Calculated properties

| crystal | symmetry | theory | E_form [eV per atom] | lab value |
|---|---|---|---|---|
| BiMgGaS4 | P4/nnc | r2SCAN+rVV10 | -0.85 | - |
| LiIn2N2 | R-3m | r2SCAN+rVV10 | -0.04 | - |
| Au3Sn | Pm-3m | r2SCAN+rVV10 | 0.03 | - |
| bcc elemental silver | - | r²SCAN | 0.03 | - |
| In3AlP4 | P-43m | B3LYP | -0.52 | - |
| Sc4FeRu4Rh | P4/m | r²SCAN | -0.54 | - |
| Na2LuIn3Te6 | P-3m1 | r2SCAN+rVV10 | -0.87 | - |
| YSn2 | Cmcm | vdW-DF-cx | -0.69 | formation enthalpy -195 kJ/mol (give or take 0.043, at room temperature, by calorimetry) |
| BaHfN2 | P4/nmm | HSEsol | -1.50 | - |
| Li6MoNiAs4 | I222 | r2SCAN+rVV10 | -0.60 | - |
| Co2Ni5Si14 | C2/m | r²SCAN | -0.41 | - |
| ZrCu6Ga6 | Immm | r²SCAN | -0.27 | - |
| Be6SiO8 | Pmn21 | r²SCAN | -2.95 | - |
| CaGeN2 | Pca21 | r²SCAN | -0.80 | - |
| Sr2EuMgSi2O8 | P21/c | r²SCAN | -3.24 | - |
| rhodium sesquioxide (Rh2O3) | Ia-3 | HSE | -0.74 | Rh2O3 (phase not stated): formation enthalpy -91.5 kcal/mol, or -0.794 eV/atom (298 K) |